Computed values

| crystal | space group | case | functional | result | experimental value |
|---|---|---|---|---|---|
| Cu2 Hf1 Mg1 O4 | C2/m | temperature: 300 | HSE06 | lattice thermal conductivity along c at 300 K by the Boltzmann equation in HSE06 7.05 W/(m K) | - |
| Ga2 P4 Sn1 Zn1 | I-42m | temperature: 300 | HSE06 | lattice thermal conductivity along c at 300 K by the Boltzmann equation in HSE06 49.38 W/(m K) | - |
| brannerite-type MgV2O6 | C2/m | temperature: 300 | HSE06 | lattice thermal conductivity along c at 300 K by the Boltzmann equation in HSE06 2.33 W/(m K) | - |
| GaAlO3 | R3c | temperature: 300 | HSE06 | lattice thermal conductivity along c at 300 K by the Boltzmann equation in HSE06 18.71 W/(m K) | - |
| ordered Ga0.5Al0.5P | P-4m2 | temperature: 300 | HSE06 | lattice thermal conductivity along c at 300 K by the Boltzmann equation in HSE06 45.14 W/(m K) | - |
| wurtzite BeTe | - | temperature: 300 | HSE06 | lattice thermal conductivity along c at 300 K by the Boltzmann equation in HSE06 65.28 W/(m K) | - |
| Ca1 Ce1 Cu2 O4 | C2/m | temperature: 300, grain: 50 | HSE06 | lattice thermal conductivity along c at 300 K by the Boltzmann equation in HSE06 8.27 W/(m K); share of the lattice thermal conductivity in HSE06 at 300 K that is left in grains of 50 nm 41 % | - |
| CaTiTa3V2Co2Ru4Sb7 | R3m | temperature: 300, grain: 100 | HSE06 | lattice thermal conductivity along c at 300 K by the Boltzmann equation in HSE06 2.81 W/(m K) | - |
| O4 Pt1 Zn2 | Imma | temperature: 300 | HSE06 | lattice thermal conductivity along c at 300 K by the Boltzmann equation in HSE06 17.05 W/(m K) | - |
| wurtzite GaP | - | temperature: 300 | HSE06 | lattice thermal conductivity along c at 300 K by the Boltzmann equation in HSE06 109.38 W/(m K) | GaP (F-43m): thermal conductivity = 110 W/(m K) (300 K) |
| AgNiCoO4 | P2/m | temperature: 300 | HSE06 | lattice thermal conductivity along c at 300 K by the Boltzmann equation in HSE06 26.98 W/(m K) | - |
| ordered BeGe0.5Si0.5N2 | P-4m2 | temperature: 300 | HSE06 | lattice thermal conductivity along c at 300 K by the Boltzmann equation in HSE06 56.09 W/(m K) | - |
| In1 O8 P2 Sc1 | I-4m2 | temperature: 300 | HSE06 | lattice thermal conductivity along c at 300 K by the Boltzmann equation in HSE06 9.03 W/(m K) | - |
| luzonite-type In0.25Ga0.75N | - | temperature: 300 | HSE06 | lattice thermal conductivity along c at 300 K by the Boltzmann equation in HSE06 95.98 W/(m K) | In0.25Ga0.75N (alloy, P63mc): thermal conductivity = 2.8 W/(m K) (film, 608 nm, 295 K, time-domain thermoreflectance) |
| Ba1 O9 Si3 Tl1 Y1 | P-1 | temperature: 300 | HSE06 | lattice thermal conductivity along c at 300 K by the Boltzmann equation in HSE06 1.20 W/(m K) | - |
| La4 O13 Si3 Yb1 | P63 | temperature: 300 | HSE06 | lattice thermal conductivity along c at 300 K by the Boltzmann equation in HSE06 1.69 W/(m K) | - |
| Ge1 O5 Y2 | Pnma | temperature: 300 | HSE06 | lattice thermal conductivity along c at 300 K by the Boltzmann equation in HSE06 6.32 W/(m K) | - |
| Al2HfTi2O9 | R-3c | temperature: 300 | HSE06 | lattice thermal conductivity along c at 300 K by the Boltzmann equation in HSE06 6.57 W/(m K) | - |
| zinc-blende ZnO | - | temperature: 300 | HSE06 | lattice thermal conductivity along c at 300 K by the Boltzmann equation in HSE06 59.68 W/(m K) | ZnO (P63mc): thermal conductivity = 54 W/(m K) (single crystal, along c, 300 K) |
| delafossite CuAlO2 | R-3m | temperature: 300 | HSE06 | lattice thermal conductivity along c at 300 K by the Boltzmann equation in HSE06 76.83 W/(m K); rise in the lattice thermal conductivity in HSE06 at 300 K with one isotope of each element 1.8 % | thermal conductivity = 3.5 W/(m K) (delafossite, 298 K) |
| O6 V2 Zn1 | Pbcn | temperature: 300 | HSE06 | lattice thermal conductivity along c at 300 K by the Boltzmann equation in HSE06 3.10 W/(m K) | - |
| Ga2 Hg1 P4 Si1 | I-42m | temperature: 300, grain: 50 | HSE06 | lattice thermal conductivity along c at 300 K by the Boltzmann equation in HSE06 13.01 W/(m K); share of the lattice thermal conductivity in HSE06 at 300 K that is left in grains of 50 nm 27 % | - |
| G-La2Si2O7 | P21/c | temperature: 300 | HSE06 | lattice thermal conductivity along c at 300 K by the Boltzmann equation in HSE06 1.50 W/(m K) | - |
| γ′-V2O5 | - | temperature: 300 | HSE06 | lattice thermal conductivity along c at 300 K by the Boltzmann equation in HSE06 1.07 W/(m K) | V2O5 (Pmmn): thermal conductivity = 4.4 W/(m K) (298 K) |
| ordered CdIn2SnAs0.5P3.5 | Cm | temperature: 300 | HSE06 | lattice thermal conductivity along c at 300 K by the Boltzmann equation in HSE06 24.34 W/(m K) | - |
| phenacite (Be2SiO4) | - | temperature: 300 | HSE06 | lattice thermal conductivity along c at 300 K by the Boltzmann equation in HSE06 81.30 W/(m K) | - |
| ordered Ge0.5Si0.5O2 | I-4 | temperature: 300 | HSE06 | lattice thermal conductivity along c at 300 K by the Boltzmann equation in HSE06 8.37 W/(m K) | - |
| ordered In0.2Ga0.8N | I-4m2 | temperature: 300 | HSE06 | lattice thermal conductivity along c at 300 K by the Boltzmann equation in HSE06 59.13 W/(m K) | In0.2Ga0.8N (alloy, P63mc): thermal conductivity = 4.7 W/(m K) (film, doped, 125 nm, along c, 295 K, time-domain thermoreflectance) |
| O3 W1 | P-3c1 | temperature: 300 | HSE06 | lattice thermal conductivity along c at 300 K by the Boltzmann equation in HSE06 8.57 W/(m K) | - |
| Al2 O3 | Pnma | temperature: 300, grain: 20 | HSE06 | lattice thermal conductivity along c at 300 K by the Boltzmann equation in HSE06 21.83 W/(m K) | Al2 O3 (corundum, R-3c): thermal conductivity = 0.33 W/(cm K) (along c, 298 K) |
| ordered Ge2.5Si3.5As | P3m1 | temperature: 300 | HSE06+D3 | lattice thermal conductivity along c at 300 K by the Boltzmann equation in HSE06 7.61 W/(m K) | - |
| ordered Ba0.5Sr1.5ScGaO5 | P1 | temperature: 300 | HSE06 | lattice thermal conductivity along c at 300 K by the Boltzmann equation in HSE06 2.29 W/(m K) | - |